DFT results

When Ti8Mo2CuNi [I4/mmm] is calculated with HSE06 (remark: doubtful: it includes the strain energy of another functional's geometry), the formation energy per atom is -0.02 eV/atom.
When K₆Ag₂IBr₃ [C2, No. 5] is calculated with WC (remark: doubtful: it includes the strain energy of another functional's geometry), the formation energy per atom is -1.07 eV/atom.
Experiment gives unstrained V3Al (A15, Pm-3n) a band gap of 0 eV (a metal, no gap). We ran PBEsol on A15 V₃Al (+0.75% uniaxial strain parallel to [110]) and found that its calculated band gap Eg is 0.00 eV.
When LaCu2GaGe [I4mm] is calculated with r2SCAN, the electron-phonon resistivity at 300 K is 14.4 micro-ohm cm.
We ran N12 on AlB2-type VB₂ [P6/mmm, No. 191] (+3% uniaxial strain parallel to [0001]) and found that its electronic density of states near the Fermi level (within about 0.2 eV) is 0.461 states/eV per atom, its ⟨vF⟩ is 4.335 10⁵ m/s, its strain energy is 10.52 meV atom⁻¹ and its longitudinal stress in uniaxial tension (+) or compression (−) is 14.51 GPa.
When Ca2AuSb [Fm-3m] is calculated with PET-OMAD-S (machine-learned potential), the formation energy per atom is -0.91 eV/atom.
When YCu₂Al₃ [P6/mmm, No. 191] is calculated with PET-OMAD-S (machine-learned potential), the formation energy per atom is -0.46 eV/atom.
We ran LDA on Ca₂TiGeO₆ [Fm3̄m, No. 225] and found that its bulk modulus B is 213 GPa.
We ran PET-OMat-S (machine-learned potential) on SbGaS₃ [R3c, No. 161] (remark: doubtful: the cell is unstable against strain in DFT) and found that its elastic constant C11 is 52.91 GPa, its elastic constant C12 is 68.36 GPa, its elastic constant C13 is 9.75 GPa, its elastic constant C33 is 42.20 GPa and its elastic constant C44 is -4.08 GPa.
When MgS (Fm-3m) is measured, the volume is 17.61 Å³/atom (diffraction). We ran vdW-DF-C09 on NiAs-type MgS and found that its V/N is 17.8 Å³ per atom.
We ran HSE06 on ordered Hf₀.₇₅Ti₀.₂₅N [P4/mmm, No. 123] and found that its V/N is 11.1 Å³ per atom.
When BaPdO3 [P63mc] is calculated with r2SCAN (remark: without LO-TO splitting), the highest phonon wavenumber at q = 0 (without LO–TO splitting) is 605 cm⁻¹.
We ran SevenNet-0 (machine-learned potential) on Ba₂ScBiO₆ [R3̄, No. 148] (+2% biaxial strain in (0001), no Poisson relaxation) and found that its strain energy is 9.879 meV atom⁻¹ and its average in-plane stress (tensile positive) is 4.968 GPa.
When ordered HgSe₀.₈Te₀.₂ [R3̄m, No. 166] is calculated with mTASK, the calculated band gap Eg is 0.00 eV.
We ran HSE06 on TaVO₅ [P1̄, No. 2] and found that its average distance between V and its 6 nearest neighbours is 1.906 Å.
We ran r2SCAN on H₄SnNI₃ [R3, No. 146] (remark: without LO-TO splitting) and found that its highest phonon wavenumber at q = 0 (without LO–TO splitting) is 3400 cm⁻¹.
We ran PET-OMat-S (machine-learned potential) on ordered CdS₀.₂₅Se₀.₇₅ [Pm, No. 6] ((001) plane strained biaxially by -1.6%) (remark: without LO-TO splitting) and found that its highest phonon wavenumber at q = 0 (without LO–TO splitting) is 253 cm⁻¹.
When ZrV₅Au₂ [P4̄m2, No. 115] is calculated with PET-OMat-S (machine-learned potential), the formation energy per atom is -0.04 eV/atom.
We ran LDA on InGa₂N₂As [P3m1, No. 156] (remark: doubtful: it includes the strain energy of another functional's geometry) and found that its formation energy per atom is -0.35 eV/atom.
We ran r2SCAN on B₅N₃PAs [Imm2, No. 44] ((100) plane strained biaxially by +4.5%) and found that its calculated band gap Eg is 0.24 eV.
When Rb2CdO2 [I4/mmm] is calculated with TM, the formation energy per atom is -1.09 eV/atom.
We ran rVV10 on GaAg₃ [Pm3̄m, No. 221] and found that its formation energy per atom is 0.01 eV/atom.
We ran HSE06 on ZnScSe2 [R-3m] (on the lattice of MgScSe2) and found that its lowest optical phonon frequency at Γ (imaginary shown as negative) is 77.55 cm⁻¹.
We ran PBEsol on RbNaTe [P4/nmm, No. 129] (remark: without LO-TO splitting) and found that its highest phonon wavenumber at q = 0 (without LO–TO splitting) is 177 cm⁻¹.